DFT results

Within DFT-HSE06, AuI2Cl (C2/m) is found to have a calculated least direct gap of 0.82 eV.
Ba2ZnTeO6 (R-3m) was studied in DFT-HSE06, where its calculated least direct gap equals 4.06 eV and its density equals 6.64 g/cm³.
ScBr2O4(ClO2) (C2) was studied in DFT-r2SCAN, where its calculated least direct gap equals 2.69 eV.
Within rev-vdW-DF2, HfSiTe (hafnium silicon telluride) (P-3m1) is found to have a net magnetic moment of 0.00 μB/atom.
In the lab, ZrTiO4 (alloy, Pbcn) shows a band gap of 3.65 eV (diffuse reflectance at room temperature). ZrTiO4 (Pca21) was studied in DFT-HSE06, where its calculated least direct gap equals 4.64 eV.
Th4C3N (Pm-3m) was studied in DFT-r2SCAN, where its net magnetic moment equals 0.00 μB/atom.
Within PET-OMAD, anharmonic (SCPH), at 300 K (on a structure that the potential relaxed and DFT didn't), K3BiF6 (R-3) (temperature: 300) is found to have a volume at 300 K by SCPH in a learned potential of 20.99 Å³ per atom.
Within r²SCAN, of the electrons alone, at long wavelengths, NaBe2F5 (C2) is found to have a birefringence of 0.010 and a refractive index of 1.322.